AgInTe₂ [R3m]
functional: HSE03
average DOS within approximately ±0.2 eV of the Fermi level: 0.087 states/eV per atom

D022 Ni₃V
functional: LDA
lowest zone-center optical phonon frequency (negative if imaginary): 220.0 1/cm

Ag₄Hf₄ScY₃ [Cm]
functional: PET-MAD-S 1.6 (machine-learned potential)
polycrystalline shear modulus in the Voigt-Reuss-Hill approximation: 28.40 GPa
E_VRH: 75.17 GPa
ω_max(Γ) of the simulation cell: 196.6 1/cm
ΔE_mix vs. Cmcm ScHfAg and Cmcm YHfAg: 9.541 meV/atom
Hill-averaged Poisson ratio: 0.324
polycrystalline longitudinal elastic wave velocity vl: 3.496 km/s

Be₂S₄Se₃Zn₅ [R3m]
functional: B3LYP
computed band-gap energy: 3.16 eV

MgO₂Zn [Cmmm], (001)-plane biaxial strain: +1.5%, cell clamped out of plane
functional: r2SCAN0
computed Eg^dir: 4.739 eV
observed: MgO2Zn (alloy, P63mc): band gap = 4.5 eV (film)

AgGaZr₄ [I422], uniaxially strained by -2.4% along [100], zero transverse strain
functional: MACE-MPA-0 (machine-learned potential)
energy difference ΔE with respect to the unstrained lattice: 3.971 meV/atom
longitudinal stress in uniaxial tension (+) or compression (−): -2.520 GPa

face-centered cubic Au, ε_biax = +3% in the (111) plane
functional: N12
average DOS within approximately ±0.2 eV of the Fermi level: 0.281 states/eV per atom
Fermi-surface average of vF: 13.72 10⁵ m/s
unscreened plasma energy averaged over polarisation directions: 8.885 eV
ωp (basal plane): 8.822 eV
c-axis unscreened plasma energy: 9.011 eV
directionally averaged resistivity–mean free path product: 8.643 10⁻¹⁶ Ω m²
observed: unstrained Au (Fm-3m): plasma energy = 9 eV (approximate, Drude plasma energy), plasma energy = 9.03 eV (by Drude fit to optical constants)

CNNbTi [R-3m]
functional: PET-OMAD-S (machine-learned potential)
remark: without LO-TO splitting
top zone-centre optical mode: 676 1/cm

antifluorite Mg₂Si, uniaxially strained by +2.4% along [001], zero transverse strain
functional: r2SCAN+rVV10
computed Eg^dir: 2.291 eV
observed: unstrained Mg2Si (Fm-3m): smallest direct gap = 2.17 eV

LaSeSnY [R3m]
functional: HSE06
remark: doubtful: it includes the strain energy of another functional's geometry
ΔEf: -1.48 eV/atom

Zr2InMg [P4/mmm]
functional: HSE06
computed band-gap energy: 0.00 eV

AgBeNaSe₄Si [I-4]
functional: r2SCAN+D4
me*: 0.19 m₀